{"formula": "2H-WTe2", "sg": "P63/mmc", "case": "atomically thin sheet, 1-layer slab", "xc": "HSE06@PBE", "calculated smallest direct gap [eV]": 1.512}
{"formula": "rhombohedral LaOF", "case": "(0001) facet, film 20.1 angstroms in thickness", "xc": "DFT-PBEsol", "calculated smallest direct gap [eV]": 4.043}
{"formula": "ordered GaP0.5As0.5", "case": "(100) surface slab, ~8 Å thick ({11-20} of the parent hexagonal lattice), outermost As replaced by Sb", "xc": "HSE06@PBE", "calculated smallest direct gap [eV]": 2.303}
{"formula": "α-AlLiO2", "xc": "HSE06@PBE", "calculated smallest direct gap [eV]": 8.417}
{"formula": "Sc2GaN3", "sg": "P-3m1", "case": "(10-10) facet, film 10.9 angstroms in thickness", "xc": "HSEsol", "calculated smallest direct gap [eV]": 2.181}
{"formula": "SrCl2", "sg": "Pnnm", "case": "(100) surface, 9.9 Å film", "xc": "HSE06@PBE", "calculated smallest direct gap [eV]": 6.366, "experiment": "bulk SrCl2 (Fm-3m): band gap 7.5 eV (Cl K and L2)"}
{"formula": "InScF6", "sg": "R-3", "case": "(10-10) facet, film 8.1 angstroms in thickness", "xc": "DFT-r2SCAN", "remark": "doubtful: the cells may differ in a second way, such as a distortion that only some of them made, so their differences needn't come from the stated change", "calculated smallest direct gap [eV]": 4.630}
{"formula": "zinc-blende GaN", "sg": "F-43m", "case": "(110) facet, film 9.7 angstroms in thickness", "xc": "DFT-HSE06", "calculated smallest direct gap [eV]": 2.689, "experiment": "bulk GaN (zincblende, F-43m): band gap 3.3 eV (0 K, direct)"}
{"formula": "zinc-blende GaSb", "case": "(110) facet, film 4.4 angstroms in thickness", "xc": "r²SCAN+D4", "calculated smallest direct gap [eV]": 1.561, "experiment": "bulk GaSb (zincblende, F-43m): band gap 0.81 eV (4 K)"}
{"formula": "HfTiO4", "sg": "I-4m2", "case": "(100) surface, 7.7 Å film", "xc": "HSEsol", "calculated smallest direct gap [eV]": 5.028}
{"formula": "FeSr2H6", "sg": "Fm-3m", "case": "(111) facet, film 4.3 angstroms in thickness", "xc": "DFT-HSE06", "remark": "doubtful", "calculated smallest direct gap [eV]": 2.574}
{"formula": "SnPS3", "sg": "R-3", "case": "sheet, 1 layer", "xc": "PBE0@PBE", "calculated smallest direct gap [eV]": 3.306}
{"formula": "Re3Te2Se2Br", "sg": "P-1", "case": "atomically thin sheet, N = 2 layers", "xc": "HSE06@PBE", "calculated smallest direct gap [eV]": 1.506}
{"formula": "InGaN2", "sg": "Pmc21", "case": "(010) surface, 11.8 Å film", "xc": "HSE06@PBE", "calculated smallest direct gap [eV]": 1.279, "experiment": "In0.5Ga0.5N (alloy, wurtzite, P63mc): band gap 1.75 eV (film, 295 K, optical absorption)"}
{"formula": "InAs", "case": "(110) surface slab, around 13 angstroms thick, outermost arsenic swapped out for antimony", "xc": "DFT-PBE", "calculated smallest direct gap [eV]": 0.341}
{"formula": "diamond cubic Si", "sg": "Fd-3m", "case": "(111) surface, 9.5 Å film, hydrogen-capped", "xc": "DFT-PBE", "calculated smallest direct gap [eV]": 1.742, "experiment": "bulk Si (diamond, Fd-3m): smallest direct gap 3.4 eV (approximate)"}
{"formula": "LiSbO3", "sg": "R-3", "case": "(11-20) facet, film 10.4 angstroms in thickness", "xc": "DFT-HSE06", "calculated smallest direct gap [eV]": 3.935}
{"formula": "AlSe", "sg": "C2/m", "xc": "PBE0@PBE", "calculated smallest direct gap [eV]": 3.501}
{"formula": "InAl5Sb6", "sg": "P31m", "case": "(10-10) facet, film 19.6 angstroms in thickness", "xc": "DFT-r2SCAN", "calculated smallest direct gap [eV]": 1.399}
{"formula": "Ga3InAl2Sb6", "sg": "Cm", "case": "(010) facet, film 6.6 angstroms in thickness", "xc": "HSE03", "calculated smallest direct gap [eV]": 0.763}
{"formula": "ScYN2", "sg": "P4/mmm", "case": "(110) facet, film 11.7 angstroms in thickness", "xc": "DFT-HSE06", "calculated smallest direct gap [eV]": 0.991}
{"formula": "wurtzite ZnO", "sg": "P63mc", "xc": "DFT-PBE", "calculated smallest direct gap [eV]": 0.802, "experiment": "band gap 3.3 eV (hexagonal)"}
{"formula": "HfO2", "sg": "P42/nmc", "case": "(100) facet, film 10.8 angstroms in thickness", "xc": "HSE06@PBE", "calculated smallest direct gap [eV]": 5.561, "experiment": "bulk HfO2 (phase not stated): smallest direct gap 5.9 eV"}
{"formula": "AlGa2In2P5", "sg": "R3m", "case": "(11-20) facet, film 4.0 angstroms in thickness", "xc": "DFT-r2SCAN", "calculated smallest direct gap [eV]": 2.382}